First-principles data

According to MACE-MPA-0 (machine-learned potential), Sc substituting for Nb (site 1 of 2) in HfNb3C4 (Cmmm) (substitution level 1/12) has an energy of substitution of -0.32 eV.
According to HISS, Sb substituting for Sn in YScPd4Sn2 (R-3m) (1 in 8) has a density of states within about 0.4 eV of the Fermi energy of 0.331 states/eV per atom.
According to HSE, a (010) slab of NaSO2Br (P21/m) (slab thickness = 5.5 Å) has an electron affinity (EA) of 4.33 eV.
At the r²SCAN level, the (110) surface of Ra2PbTeO6 (Fm-3m) (6.2 Å film) shows an E_vac − E_VBM of 5.24 eV.
At the r2SCANh level, Co substituting for Ru in Y3RuO7 (C2221) (1 in 4) (remark: not the ground state; doubtful) shows a computed max. energy gap near EF of 1.274 eV.
According to OFR2, a neutral Ga-site vacancy (5-fold site) in BaAu2Ga2 (P4/nmm) (40-site supercell, all Δμ = 0 relative to the elemental phases) (remark: doubtful: it includes the strain energy of another functional's geometry) has an energy of formation of 1.01 eV.
According to HSE12, a (11-20) slab of Nb3WC4 (R-3m) (slab thickness = 7.8 Å) has a computed band gap of 0.00 eV.
According to r²SCAN, Na substituting for Si in quartz (SiO2) (P3221) (substitution level 1/9) has a total magnetization of the cell of 1 Bohr magnetons and a maximum local spin moment of 0.404 Bohr magnetons.
According to SevenNet-0 (machine-learned potential), Pb substituting for Mg in MgRh2Bi4 (R-3m) (substitution level 1/4) has an energy of substitution of 0.80 eV.
According to HSE, Pb2Sn2SeTe2S (Pm) has a strong-absorption onset (α = 10 μm⁻¹) of 1.076 eV, a reflectance R at λ = 589 nm of 63.45 %, an index of refraction n for 589 nm light of 5.885, an extinction coefficient κ (λ = 589 nm) of 4.123, an index of refraction n for 193 nm light of 1.220 and an extinction coefficient κ (λ = 193 nm) of 1.759.
According to r²SCAN, a (11-20) slab of MgCN2 (R-3m) (slab thickness = 9.8 Å) has an E_vac − E_VBM of 5.64 eV.
According to r2SCAN+D3(BJ), Sb substituting for Se (site 4 of 7) in Hf3Ta2S3Se7 (P3m1) (substitution level 1/21) has an a-axis length of 3.603 angstrom, a c-axis length of 30.80 angstrom, an average nearest-neighbor distance at the 3-coordinate dopant site of 2.874 angstrom and a relative change in volume per atom of 0.225 %.
According to HSE12, BeZnSi2P4 (Ama2) has a computed band gap of 0.71 eV.
According to HSE, Sb substituting for Te (site 3 of 3) in Pb2SeTe (Pm) (substitution level 1/6) has a computed max. energy gap near EF of 0.599 eV and a computed occupied-unoccupied gap of 0.000 eV. Experiment gives undoped PbSe0.5Te0.5 (alloy, Fm-3m) a band gap of 0.3 eV (300 K, optical gap).
According to vdW-DF-C09, a (11-20) slab of SrMgPd2 (R-3m) (slab thickness = 6.8 Å) has an E_vac − EF of 3.14 eV.
At the GGA-PBEsol level, Cu substituting for Ni in IrNi (R-3m) (substitution level 1/16) shows an energy of substitution of 0.22 eV.
According to GGA-PBEsol, ScNi2Sb (Fm-3m) has an a-axis length of 6.171 angstrom, a theoretical density of 8.030 g/cc, a mean nearest-neighbour distance of 2.672 angstrom and a shortest nearest-neighbor distance of 2.672 angstrom.
According to r²SCAN, O substituting for C (site 1 of 2) in Ti5V2C3 (R-3m) (substitution level 1/12) (remark: doubtful: the cells may differ in a second way, such as a distortion that only some of them made, so their differences needn't come from the stated change) has a density of states within about 0.4 eV of the Fermi energy of 0.748 states/eV per atom.
At the GGA-PBEsol level, a (100) surface slab of Sc5GeS5 (thickness ≈ 11 Å, indices referred to the ordered cell) shows a computed band gap of 0.00 eV.
According to r²SCAN, MgCd3HgSeTe4 (Cm) has a conduction-band effective mass of 0.10 m_e.
According to GGA-PBEsol, Al substituting for Ga (4-fold site) in Y2Ir4NiGa3 (C222) (substitution level 1/9) has an energy of substitution of -0.44 eV.
According to GGA-PBEsol, LaPd3Ge (Imma) has a bulk modulus of 98 GPa.
According to v2-sregTM, Ti3O4 (Fmmm) has a reflectance R at λ = 589 nm of 80.51 %, an index of refraction n for 589 nm light of 0.590, an extinction coefficient κ (λ = 589 nm) of 3.095, an index of refraction n for 193 nm light of 2.427 and an extinction coefficient κ (λ = 193 nm) of 0.708.
At the GGA-PBEsol level, Si substituting for Ge in UCu2Ge2 (I4/mmm) (substitution level 1/10) shows a density of states within about 0.4 eV of the Fermi energy of 1.374 states/eV per atom, a degree of spin polarisation around EF of 72.06 %, a total magnetization of the cell of 12.72 Bohr magnetons and a maximum local spin moment of 2.126 Bohr magnetons.
At the r²SCAN level, TiNb2Ge (Cmcm) shows an average volume per atom of 16.7 Å3/atom.
At the r²SCAN level, a (110) slab of Mg2Hf2Ti (I4/mmm) (slab thickness = 6.4 Å) shows a surface formation energy of 1.57 J m-2.
According to r²SCAN, Hg substituting for Al (next to 8 Al and 4 Ti) in TiMoAl6 (P4/mmm) (1 in 24) has an energy of substitution of 1.34 eV.
According to DD-r2SCANH, a neutral Mg-on-Cd antisite (site 3 of 3) in Mg3Cd3S5Te (Cm) (36-atom cell) has a computed max. energy gap near EF of 2.924 eV and a computed occupied-unoccupied gap of 2.924 eV.
According to GGA-PBEsol, CaRhCoP2 (I-4m2) has an enthalpy of formation of -0.96 eV per atom.
According to LDA, a neutral In vacancy in In2PBi (I-42d) (32-atom cell, from the pure elements) (remark: doubtful: it includes the strain energy of another functional's geometry) has an energy of formation of 2.53 eV.
According to PET-OMat-S (machine-learned potential), a (11-20) slab of GdTlSe2 (R-3m) (slab thickness = 8.3 Å) has a surface formation energy of 0.50 J m-2.
At the LDA level, AgSn4 (Ccce) shows a computed band gap of 0.00 eV.